When cubic ZnMn (Pm-3m) is calculated with r2SCAN (remark: doubtful), the mean atomic volume is 14 Å3/atom. As measured, ZnMn (Pm-3m) has a volume of 14.47 Å³/atom (diffraction).

When WAg (Pm-3m) is calculated with EAM (force field), the mean atomic volume is 16 Å3/atom.

When monoclinic HfTi3Si2Ge2 (Pm) is calculated with PBE, the mean atomic volume is 16 Å3/atom.

We ran r2SCAN on monoclinic Ta2VC3 (C2/m) (Immm atomic arrangement) and found that its mean atomic volume is 11 Å3/atom.

We ran PBE on cubic Ti3AuC (Pm-3m) and found that its mean atomic volume is 15 Å3/atom.

We ran r2SCAN on cubic K2Te (Fm-3m) (at 2 GPa) and found that its mean atomic volume is 41 Å3/atom. When K2Te (Fm-3m) at ambient pressure is measured, the volume is 45.15 Å³/atom (diffraction).

When tetragonal CuBiOTe (P4/nmm) (+2% (100) biaxial strain) is calculated with PET-OMat-S (machine-learned potential), the mean atomic volume is 20 Å3/atom.

When monoclinic Co3Al5 (Pm) (+2% (001) biaxial strain) is calculated with PET-OMat-S (machine-learned potential), the mean atomic volume is 13 Å3/atom.

We ran PBEsol on rhombohedral AlBiFe2O6 (R3) (under uniaxial strain of -0.75% in the [0001] direction) and found that its mean atomic volume is 11 Å3/atom.

When orthorhombic K3YMn2O6 (Pnnm) is calculated with PBE+U, the mean atomic volume is 20 Å3/atom.

When tetragonal TaMoC2 (P4/mmm) is calculated with MACE-MPA-0 (machine-learned potential), the mean atomic volume is 11 Å3/atom.

When trigonal InGaAsSb (P3m1) (-1.6% (10-10) biaxial strain) is calculated with LDA, the mean atomic volume is 27 Å3/atom.